With r2SCAN+U, we obtain for RbCrF6 [R-3] (remark: the magnetic order is undecided) a maximum magnetic moment on an individual atom of 0.87 Bohr magnetons, a μ_0M_s of 0.10 T and a min(E_non-FM) − E_FM of 0.0 meV per magnetic atom.
With r²SCAN, we obtain for HoFeRu [Imma, no. 74] (remark: 4f moments left out) a maximum magnetic moment on an individual atom of 2.81 Bohr magnetons, a μ_0M_s of 0.63 T, a spin polarization ratio at the Fermi energy (absolute value) of 9 % and a min(E_non-FM) − E_FM of 13 meV per magnetic atom.
Measurements on NaCrS2 (R-3m) find an ordered moment of 3 μB (O3-type layered, rhombohedral, for Cr, quoted experimental value). With r²SCAN, we obtain for O3-type NaCrS2 [R-3m, no. 166] (remark: the magnetic order is undecided) a maximum magnetic moment on an individual atom of 2.82 Bohr magnetons, a μ_0M_s of 0.49 T and a min(E_non-FM) − E_FM of 0.0 meV per magnetic atom.
Calculations on AgCO3 [C2/c, no. 15] with r²SCAN (remark: the magnetic order is undecided) yield a maximum magnetic moment on an individual atom of 0.41 Bohr magnetons and a μ_0M_s of 0.00 T.
Calculations on MgFe2PdO6 [R3] with HSE06 yield a maximum magnetic moment on an individual atom of 3.96 Bohr magnetons and a min(E_non-FM) − E_FM of -16 meV per magnetic atom.
Calculations on CaRh [Cmcm, no. 63] with r²SCAN (remark: the magnetic order is undecided) yield a maximum magnetic moment on an individual atom of 0.29 Bohr magnetons, a μ_0M_s of 0.00 T, a spin polarization ratio at the Fermi energy (absolute value) of 0.00 % and a min(E_non-FM) − E_FM of -4 meV per magnetic atom.
With r2SCAN+rVV10, we obtain for Ba2Ag3Ga [Imm2, no. 44] a maximum magnetic moment on an individual atom of 0.10 Bohr magnetons, a μ_0M_s of 0.04 T and a spin polarization ratio at the Fermi energy (absolute value) of 14 %.
When CoO (NaCl type) is measured, the ordered moment is 3.8 μB (for Co, low temperature, type 2 structure, moment 11.5 deg from [001], neutron diffraction). With r2SCAN+U+rVV10, we obtain for zinc-blende CoO [F-43m] a maximum magnetic moment on an individual atom of 2.43 Bohr magnetons, a μ_0M_s of 0.00 T and a min(E_non-FM) − E_FM of -95 meV per magnetic atom.